Computed values

r²SCAN+D3(BJ)-ATM predicts that InGa7Se6S2 in P3m1 (uniaxial [11-20] strain of -2%) has an average volume per atom of 24.3 Å3/atom. HISS predicts that VSnO2 in R-3m has an average volume per atom of 13.5 Å3/atom. HSE06 hybrid DFT predicts that FeCoNi2 in P4/mmm has an average volume per atom of 11.3 Å3/atom. r2SCAN meta-GGA predicts that Zn2In3AlO8 in R-3m has an average volume per atom of 11.9 Å3/atom. vdW-DF-C09 predicts that Rb2MgCdF6 in Fm-3m has an average volume per atom of 15.2 Å3/atom. PET-OMat-S (machine-learned potential) gives Y3ScC2Se2 in P3m1 an average volume per atom of 19.4 Å3/atom. PET-MAD-S 1.6 (machine-learned potential) gives La2AgAu in Amm2 an average volume per atom of 28.1 Å3/atom. DFT (PBEsol) gives Cd3Mg3S5Te in P3m1 an average volume per atom of 25.0 Å3/atom. HISS predicts that CoMo3 in Immm has an average volume per atom of 14.6 Å3/atom. r2SCAN meta-GGA predicts that BaSrPt2O6 in Amm2 has an average volume per atom of 13.1 Å3/atom. AM05 predicts that Zr2MnRh in P4/mmm has an average volume per atom of 16.3 Å3/atom. AM05 gives LiCd2InTe4 in I-42m an average volume per atom of 33.9 Å3/atom. DFT-LDA gives MgZnTl2F6 in Fm-3m an average volume per atom of 13.0 Å3/atom. revTPSS gives V2CGe in P63/mmc an average volume per atom of 11.5 Å3/atom. HSE06 hybrid DFT gives Tl2HgSiSe4 in I-42m ((100)-plane biaxial strain: -1.5%) an average volume per atom of 27.6 Å3/atom. r²SCAN+D3(BJ) gives cyanogen in Pbca (under 2 GPa) an average volume per atom of 13.9 Å3/atom. DFT (PBEsol) predicts that β-WB in Cmcm (-0.5% uniaxial strain along [001]) has an average volume per atom of 10.2 Å3/atom. As measured, unstrained WB (I41/amd) has a volume of 10.27 Å³/atom (diffraction). r2SCAN meta-GGA predicts that Ga4NPAs2 in P-42m has an average volume per atom of 18.8 Å3/atom. MACE-MPA-0+D3(BJ) (machine-learned potential) gives HgZn3S4 in P-43m an average volume per atom of 21.0 Å3/atom. AM05 gives Sr2YScAg4Zn2 in C222 an average volume per atom of 23.9 Å3/atom. revPBE0 gives Ga4BAs5 in I-4m2 (uniaxial [100] strain of +1%) an average volume per atom of 21.3 Å3/atom. r2SCAN meta-GGA predicts that Sr3Ca3CoCu2Al3 in Cm (under 1 GPa) has an average volume per atom of 29.7 Å3/atom. HSE12s predicts that Pt9Al2Ga in P-3m1 has an average volume per atom of 14.6 Å3/atom. rVV10 predicts that TiNbSe in P4/nmm has an average volume per atom of 19.2 Å3/atom. BEEF-vdW predicts that cubic SrWO3 has an average volume per atom of 13.1 Å3/atom. r2SCAN meta-GGA predicts that CdSnN2 in R-3m has an average volume per atom of 12.7 Å3/atom. HSE06 hybrid DFT predicts that Ni4Ga3Ge in P4/mmm has an average volume per atom of 12.1 Å3/atom. Stillinger-Weber (force field) predicts that Cd5HgZn2Te8 in P3m1 has an average volume per atom of 32.4 Å3/atom. DFT (PBEsol) predicts that TiWSi in P4/nmm has an average volume per atom of 15.4 Å3/atom. DFT (PBEsol) predicts that RbBiIn2I6 in R3 has an average volume per atom of 46.2 Å3/atom. r2SCAN meta-GGA gives TiMo2CN2 in P3m1 an average volume per atom of 10.1 Å3/atom. BEEF-vdW predicts that Ga2AlP2Sb in Imm2 has an average volume per atom of 23.8 Å3/atom.